With PBE+D3(BJ), we obtain for PdS2 (space group Pbca) (-2.4% biaxial strain in the (001) plane, other dimensions held) (remark: doubtful) a N(E) within ~0.4 eV of EF of 0.168 states/eV per atom and an elastic strain energy of 17.32 meV atom⁻¹.
Calculations on ordered Ga0.25Al0.75N (space group P-43m) (ε_biax = +1% in the (001) plane) with r2SCAN yield a cell volume per atom of 10.8 Å³ per atom.
With PBEsol, we obtain for AgAl8Ir2Ni (space group C222) a formation energy from the elements of -0.41 eV per atom.
With PBE, we obtain for ordered W0.75Mo0.25 (space group R-3m) (ε_biax = -1% in the (0001) plane) a cell volume per atom of 15.9 Å³ per atom.
With r2SCAN+rVV10, we obtain for C2TiW (space group R-3m) a N(E) within ~0.2 eV of EF of 0.330 states/eV per atom.
With PBEsol, we obtain for PbTe2Zn (space group R-3m) a formation energy from the elements of -0.23 eV per atom.
Calculations on B3Ru2 (space group P63/mmc) (ε_biax = -1% in the (10-10) plane) with r2SCAN yield a cell volume per atom of 9.3 Å³ per atom. In experiments on unstrained B3Ru2 (P63/mmc), the volume is 9.36 Å³/atom (diffraction).
Calculations on La2MgO4 (space group I4/mmm) ([110] axis strained uniaxially by +2.4%) with PBE yield an average strain perpendicular to the loading direction of -0.573 %.